Simulation summary

PBEsol run on Cu3VTi2 (No. 156), at p = 15 GPa finished: cell volume per atom = 12.2 A^3/atom
MACE-MPA-0 (machine-learned potential) run on NbPb2TiO6 (No. 25) (remark: without LO-TO splitting) finished: ω_max(Γ) = 566 cm⁻¹
PET-OMat-S (machine-learned potential) run on TiLaO2S (No. 123), at p = 6 GPa finished: cell volume per atom = 14.7 A^3/atom
GLLB-SC run on wurtzite boron nitride, biaxial ε_∥ = +0.8%, (11-20) plane finished: hole effective mass (harmonic mean over directions) = 1.235 m0
PBE run on BiTaO4 (Cmmm) finished: cell volume per atom = 14.5 A^3/atom; vs experiment: BiTaO4 (Pnna): volume 13.72 Å³/atom (diffraction)
rev-vdW-DF2 run on Mo2WNbS8 (No. 25), uniaxial strain ε = -3% along [010] finished: average DOS within approximately ±0.4 eV of the Fermi level = 0.239 states/eV per atom, energy difference ΔE with respect to the unstrained lattice = 4.078 meV/atom, axial stress under uniaxial loading (tensile positive) = -2.337 GPa
LDA run on TiSeTe, sheet (remark: doubtful) finished: work function φ = 5.03 eV
r2SCAN run on TiTa8AlC6 (P-6m2), -3% uniaxial strain along [11-20] (remark: doubtful: the cells may differ in a second way, such as a distortion that only some of them made, so their differences needn't come from the stated change) finished: average DOS within approximately ±0.4 eV of the Fermi level = 0.370 states/eV per atom, spin polarization near E_F = 9.28 %, max. atomic spin moment m_s = 0.640 μ_B, energy difference ΔE with respect to the unstrained lattice = 13.78 meV/atom
LDA run on hexagonal zinc telluride (No. 186), biaxial ε_∥ = +3%, (0001) plane (remark: doubtful: it includes the strain energy of another functional's geometry) finished: energy difference ΔE with respect to the unstrained lattice = 29.68 meV/atom
PBE run on VGaC2 (No. 156), biaxial ε_∥ = -1%, (0001) plane finished: length of lattice vector a = 3.273 Å, unit-cell parameter c = 16.04 Å, D_calc = 4.844 g/cm3, mean NN distance = 1.936 Å, d_min(V–first shell) = 1.799 Å, maximum first-shell V–neighbour separation r_max = 2.001 Å
r2SCAN run on VNaO2S (No. 123) (remark: doubtful) finished: average DOS within approximately ±0.2 eV of the Fermi level = 0.068 states/eV per atom
SevenNet-l3i5 (machine-learned potential) run on Ni8As6BiSb (No. 42), uniaxial strain ε = -1.5% along [001] finished: cell volume per atom = 15.5 A^3/atom